First-principles data

Within PBE, Pt3Hg3In2 in Pm is found to have a length of lattice vector a of 5.542 Å, a lattice parameter b of 4.139 Å, a lattice parameter c of 7.487 Å, a crystallographic density Dx of 13.71 g/cm^3, a mean nearest-neighbour distance of 2.790 Å and a lattice angle β of the conventional cell of 92.99 deg.

rhombohedral MgGeN2 in R3m, no. 160 (+0.75% (0001) biaxial strain) was studied in r²SCAN, where its minimum optical phonon frequency ω_min at the Γ point (imaginary modes negative) equals 157.7 cm⁻¹.

CrTaC2 in R-3m was studied in LDA, where its theoretical band gap equals 0.00 eV.

Within PBEsol, rhombohedral Zn3Be2S3Se2 in R3m, no. 160 (-2.25% (0001) biaxial strain) is found to have a relative change in the (0001) interplanar spacing of 1.227 %.

Within PBE, TiSi2O6 in C222 (+2% biaxial strain in the (001) plane) is found to have a longest Si–neighbour distance in the first coordination sphere of 1.639 Å and a relative change in the (001) interplanar spacing of -2.529 %.

rhombohedral Ge2SSe in R-3m, no. 166 was studied in MACE-MPA-0 (machine-learned potential), where its K0 equals 65 GPa.

monoclinic Sn2W2S7Se in Pm, no. 6 was studied in r²SCAN+D3(BJ), where its average of the 6 shortest interatomic distances from the Sn site equals 2.681 Å.

In experiments on Na3Sb (P63/mmc) at ambient pressure, the volume is 29.48 Å³/atom (diffraction). hexagonal Na3Sb in P63/mmc (at 6 GPa) was studied in PBE+D3(BJ), where its average volume per atom equals 23.3 Å³ per atom.

HfZr3O8 in Pmmm (at 9 GPa) was studied in PBE0, where its theoretical band gap equals 5.86 eV.

GeSc2Se2Te2 in P1 was studied in PET-OMat-S (machine-learned potential), where its average volume per atom equals 27.1 Å³ per atom.

Within PBEsol, tetragonal Ag3LaBa2O6 in P4/mmm, no. 123 is found to have a length of lattice vector a of 4.093 Å, a lattice parameter c of 12.35 Å, a crystallographic density Dx of 6.689 g/cm^3, a mean nearest-neighbour distance of 2.229 Å, a shortest Ba–X distance (X in the first shell) of 2.932 Å and a longest Ba–neighbour distance in the first coordination sphere of 2.992 Å.

Within LDA+SOC, Li2ZrTeO6 in R3 (+1.6% biaxial strain in the (0001) plane) is found to have an effective mass of electrons of 0.79 m_0.

Within PBEsol, orthorhombic Sn2SrCaSe6 in Imm2, no. 44 is found to have an average volume per atom of 27.5 Å³ per atom.

trigonal In2GaN2As in P3m1, no. 156 was studied in LDA, where its average volume per atom equals 17.1 Å³ per atom.

Within rigid-ion Morse (force field), orthorhombic Zr5SrBa4O15 in Cmmm, no. 65 is found to have an average volume per atom of 14.7 Å³ per atom.

Within HSE06@PBE, SnSiO4 in Cmmm (-1.6% biaxial strain in the (100) plane) is found to have a theoretical direct band gap of 3.928 eV.

Within vdW-DF-cx, rhombohedral Zn5MgO6 in R3, no. 146 (-1% (0001) biaxial strain) is found to have an effective mass of electrons of 0.19 m_0.

Al2NiO4 spinel (uniaxial [110] strain of +1.5%) was studied in PBEsol, where its average volume per atom equals 9.4 Å³ per atom.

Within PET-OMat-S (machine-learned potential), orthorhombic Pb4S3Se in Cmmm, no. 65 (+3% (001) biaxial strain) is found to have an energy difference ΔE with respect to the unstrained lattice of 13.11 meV atom⁻¹ and a ⟨σ∥⟩ (tension positive) of 2.440 GPa.

Experiment gives unstrained Bi2SrO6 (P-31m) a volume of 15.77 Å³/atom (diffraction). trigonal Bi2SrO6 in P-31m, no. 162 (uniaxial [0001] strain of +1.5%) was studied in BLYP, where its average volume per atom equals 18.0 Å³ per atom.

tetragonal SnK2Cl6 in P4/mnc, no. 128 (uniaxial [001] strain of +1.5%) was studied in rSCAN, where its effective mass of electrons equals 0.65 m_0.

LuNbO4 in P-4m2 was studied in rSCAN, where its theoretical direct band gap equals 2.356 eV.

Within LDA, trigonal Na2BaS2 in P-3m1, no. 164 is found to have a K0 of 42 GPa.

Within PET-OMat-S (machine-learned potential), In3AlN4 in Pm (+0.75% biaxial strain in the (100) plane) is found to have an average volume per atom of 14.7 Å³ per atom.

Within GW (G₀W₀@PBE), orthorhombic InSc3N4 in Cmmm, no. 65 is found to have a theoretical direct band gap of 1.706 eV.

monoclinic Sb4S3Te3 in C2/m, no. 12 was studied in SevenNet-0+D3(BJ) (machine-learned potential), where its minimum optical phonon frequency ω_min at the Γ point (imaginary modes negative) equals -89.00 cm⁻¹.

Within PBE, monoclinic Al3In2BN6 in Cm, no. 8 is found to have an effective mass of electrons of 0.23 m_0.

In experiments on IrO2 (P42/mnm), the formation enthalpy is -241.5 kJ/mol (298 K). rutile IrO2 was studied in PBE (remark: doubtful: it includes the strain energy of another functional's geometry), where its formation energy from the elements equals -0.78 eV atom⁻¹.

hexagonal AlTi2Hf2N3 in P6_3/mmc, no. 194 was studied in r²SCAN, where its average volume per atom equals 12.5 Å³ per atom.

Within PBE, VMn6Sn6 in P6/mmm is found to have a formation energy from the elements of 0.06 eV atom⁻¹.

Within PBE, Au3InSb in P2/m is found to have an average volume per atom of 23.2 Å³ per atom.

Within PBEsol, tetragonal CrRb3H6 in I4/mmm, no. 139 is found to have a formation energy from the elements of -0.13 eV atom⁻¹.